With DFT (PBE), we obtain for tetragonal CuPt [P4/mmm] (at 3 GPa) an a-axis lattice constant of 2.759 Å, a c-axis length of 3.605 Å, a mass per unit volume of 15.65 g cm⁻³, a mean nearest-neighbour (NN) spacing of 2.656 Å, a smallest first-neighbour distance of platinum of 2.656 Å and a longest Pt bond length in the first coordination shell of 2.759 Å. Measurements on CuPt (rhombohedral mineral, R-3m) at ambient pressure find a density of 15.63 g/cm³ (calculated from X-ray cell). Calculations on HfTiN2 [P4/mmm] (+3% biaxial strain in the (001) plane) with DFT (PBEsol) yield an a-axis lattice constant of 3.189 Å, a c-axis length of 4.310 Å, a mass per unit volume of 9.638 g cm⁻³, a mean nearest-neighbour (NN) spacing of 2.155 Å, a smallest first-neighbour distance of titanium of 2.155 Å and a longest Ti bond length in the first coordination shell of 2.255 Å. Calculations on Mo3CrN4 [P-6m2] (+0.8% biaxial strain in the (0001) plane) with DFT (PBEsol) yield an a-axis lattice constant of 2.811 Å, a c-axis length of 11.03 Å, a mass per unit volume of 8.706 g cm⁻³, a mean nearest-neighbour (NN) spacing of 2.103 Å, a smallest first-neighbour distance of nitrogen of 2.045 Å and a longest N bond length in the first coordination shell of 2.196 Å. Calculations on tetragonal Fe [I4/mmm] with DFT (PBE) yield an a-axis lattice constant of 2.419 Å, a c-axis length of 3.676 Å, a mass per unit volume of 8.622 g cm⁻³ and a mean nearest-neighbour (NN) spacing of 2.419 Å. As measured, Fe (alpha, Im-3m) has a density of 7.874 g/cm³. Calculations on orthorhombic Co2V4Si5 [Ibam] with DFT (PBE) yield an a-axis lattice constant of 7.486 Å, a cell length b of 15.18 Å and a c-axis length of 4.783 Å. Calculations on monoclinic Al7Ga2P3As6 [Cm] (-1.5% uniaxial strain along [100]) with DFT (PBEsol) yield an a-axis lattice constant of 6.760 Å, a cell length b of 11.95 Å, a c-axis length of 9.734 Å, a mass per unit volume of 3.677 g cm⁻³, a mean nearest-neighbour (NN) spacing of 2.400 Å and a smallest first-neighbour distance of arsenic of 2.425 Å. Calculations on tetragonal CaSrHf2O6 [P4/mmm] (at 2.5 GPa) with DFT (PBEsol) yield an a-axis lattice constant of 4.058 Å, a c-axis length of 8.114 Å, a mass per unit volume of 7.217 g cm⁻³, a mean nearest-neighbour (NN) spacing of 2.191 Å, a smallest first-neighbour distance of hafnium of 2.013 Å and a longest Hf bond length in the first coordination shell of 2.045 Å. Calculations on monoclinic Zn2GeSiN4 [Pc] (+2% uniaxial strain along [001]) with DFT (PBEsol) yield an a-axis lattice constant of 5.095 Å, a cell length b of 6.288 Å, a c-axis length of 5.444 Å, a mass per unit volume of 5.475 g cm⁻³, a mean nearest-neighbour (NN) spacing of 1.849 Å and a smallest first-neighbour distance of germanium of 1.846 Å. With DFT (PBEsol), we obtain for monoclinic CoNiGeSi [P2_1/m] an a-axis lattice constant of 5.191 Å, a cell length b of 3.238 Å, a c-axis length of 5.850 Å, a mass per unit volume of 7.374 g cm⁻³, a mean nearest-neighbour (NN) spacing of 2.279 Å and an angle between the a and c axes of the conventional cell of 90.37 deg. With DFT (PBEsol), we obtain for orthorhombic TiHf2NbSi4 [Pmmm] (-0.8% biaxial strain in the (100) plane) an a-axis lattice constant of 3.737 Å, a cell length b of 4.502 Å, a c-axis length of 7.489 Å, a mass per unit volume of 8.040 g cm⁻³, a mean nearest-neighbour (NN) spacing of 2.619 Å and a smallest first-neighbour distance of silicon of 2.578 Å. With DFT (PBEsol), we obtain for monoclinic Ba2SbVO6 [Pm] an a-axis lattice constant of 3.993 Å, a cell length b of 6.309 Å, a c-axis length of 7.203 Å, a mass per unit volume of 5.168 g cm⁻³, a mean nearest-neighbour (NN) spacing of 1.999 Å and an angle between the a and c axes of the conventional cell of 105.8 deg. Calculations on Hf2TiSe4Te2 [P3m1] with r²SCAN+D3(BJ) yield an a-axis lattice constant of 3.752 Å, a c-axis length of 19.11 Å, a mass per unit volume of 6.958 g cm⁻³, a mean nearest-neighbour (NN) spacing of 2.671 Å, a smallest first-neighbour distance of titanium of 2.551 Å and a longest Ti bond length in the first coordination shell of 2.804 Å. With DFT (PBEsol), we obtain for orthorhombic TiMoSi4 [F222] (-2% uniaxial strain along [100]) an a-axis lattice constant of 4.559 Å, a cell length b of 8.198 Å, a c-axis length of 8.561 Å, a mass per unit volume of 5.317 g cm⁻³, a mean nearest-neighbour (NN) spacing of 2.501 Å and a smallest first-neighbour distance of titanium of 2.534 Å. Calculations on tetragonal La2Bi [I4/mmm] (+1.5% biaxial strain in the (001) plane) with DFT (PBEsol) yield an a-axis lattice constant of 4.694 Å, a c-axis length of 18.16 Å, a mass per unit volume of 8.085 g cm⁻³, a mean nearest-neighbour (NN) spacing of 3.331 Å, a smallest first-neighbour distance of bismuth of 3.337 Å and a longest Bi bond length in the first coordination shell of 3.438 Å. Calculations on SiO2 [C2] (-1% biaxial strain in the (001) plane) with DFT (PBE) yield an a-axis lattice constant of 7.587 Å, a cell length b of 11.95 Å, a c-axis length of 4.982 Å, a mass per unit volume of 1.924 g cm⁻³, a mean nearest-neighbour (NN) spacing of 1.625 Å and a smallest first-neighbour distance of oxygen of 1.613 Å. When unstrained SiO2 (hexagonal quartz-like) is measured, the density is 2.65 g/cm³. With DFT (PBE), we obtain for monoclinic Na3WN3 [Cc] an a-axis lattice constant of 13.84 Å, a cell length b of 11.12 Å, a c-axis length of 6.431 Å, a mass per unit volume of 4.448 g cm⁻³, a mean nearest-neighbour (NN) spacing of 2.108 Å and an angle between the a and c axes of the conventional cell of 117.1 deg. Measurements on Na3WN3 (Cc) find a = 13.81, b = 10.983, c = 6.395 Å (diffraction, on the paper's own axes). Calculations on rhombohedral Zr2CN [R-3m] with DFT (PBEsol) yield an a-axis lattice constant of 3.262 Å, a c-axis length of 15.99 Å, a mass per unit volume of 7.047 g cm⁻³ and a mean nearest-neighbour (NN) spacing of 2.304 Å. With DFT (PBEsol), we obtain for tetragonal WSi2 (+1.2% uniaxial strain along [110]) an a-axis lattice constant of 3.221 Å, a c-axis length of 7.806 Å, a mass per unit volume of 9.843 g cm⁻³, a mean nearest-neighbour (NN) spacing of 2.591 Å, a smallest first-neighbour distance of silicon of 2.583 Å and a longest Si bond length in the first coordination shell of 2.645 Å. In experiments on unstrained WSi2 (I4/mmm), the density is 9.8 g/cm³. In experiments on unstrained WSi2 (tetragonal, I4/mmm), a = 3.211 Å. With r²SCAN+D3(BJ), we obtain for ZrS3 [P21/m] an a-axis lattice constant of 5.137 Å, a cell length b of 3.633 Å, a c-axis length of 8.992 Å, a mass per unit volume of 3.738 g cm⁻³, a mean nearest-neighbour (NN) spacing of 2.336 Å and an angle between the a and c axes of the conventional cell of 97.25 deg. Measurements on it find a = 5.124, b = 3.624, c = 8.98 Å (diffraction, on the paper's own axes) and a density of 3.82 g/cm³. With DFT (PBEsol), we obtain for monoclinic Cd3HgS3Se [Pm] (-1.5% uniaxial strain along [001]) an a-axis lattice constant of 6.842 Å, a cell length b of 4.214 Å, a c-axis length of 7.132 Å, a mass per unit volume of 5.758 g cm⁻³, a mean nearest-neighbour (NN) spacing of 2.541 Å and a smallest first-neighbour distance of mercury of 2.534 Å. With DFT (PBEsol), we obtain for orthorhombic ordered Hf0.25Ti0.75Si2 [Amm2] (-1% biaxial strain in the (100) plane) an a-axis lattice constant of 7.201 Å, a cell length b of 3.527 Å, a c-axis length of 13.51 Å, a mass per unit volume of 5.292 g cm⁻³, a mean nearest-neighbour (NN) spacing of 2.496 Å and a smallest first-neighbour distance of silicon of 2.376 Å. With DFT (PBEsol), we obtain for tetragonal ordered Zr0.75Hf0.25O2 [P-4m2] (-2% biaxial strain in the (001) plane) an a-axis lattice constant of 3.506 Å, a c-axis length of 10.43 Å, a mass per unit volume of 7.513 g cm⁻³, a mean nearest-neighbour (NN) spacing of 2.052 Å, a smallest first-neighbour distance of zirconium of 2.055 Å and a longest Zr bond length in the first coordination shell of 2.056 Å. Calculations on orthorhombic Sc2PCl [Fmmm] (at 9 GPa) with DFT (r2SCAN) yield an a-axis lattice constant of 6.838 Å, a cell length b of 7.425 Å, a c-axis length of 11.34 Å, a mass per unit volume of 3.607 g cm⁻³, a mean nearest-neighbour (NN) spacing of 2.549 Å and a smallest first-neighbour distance of chlorine of 2.497 Å. Calculations on orthorhombic AuTe2Cl [Cmcm] (at 2 GPa) with DFT (PBE) yield an a-axis lattice constant of 4.080 Å, a cell length b of 12.03 Å, a c-axis length of 8.673 Å, a mass per unit volume of 7.606 g cm⁻³, a mean nearest-neighbour (NN) spacing of 2.790 Å and a smallest first-neighbour distance of tellurium of 2.701 Å. In the lab, AuTe2Cl (Cmcm) shows a = 4.02, b = 11.867, c = 8.773 Å (diffraction, on the paper's own axes).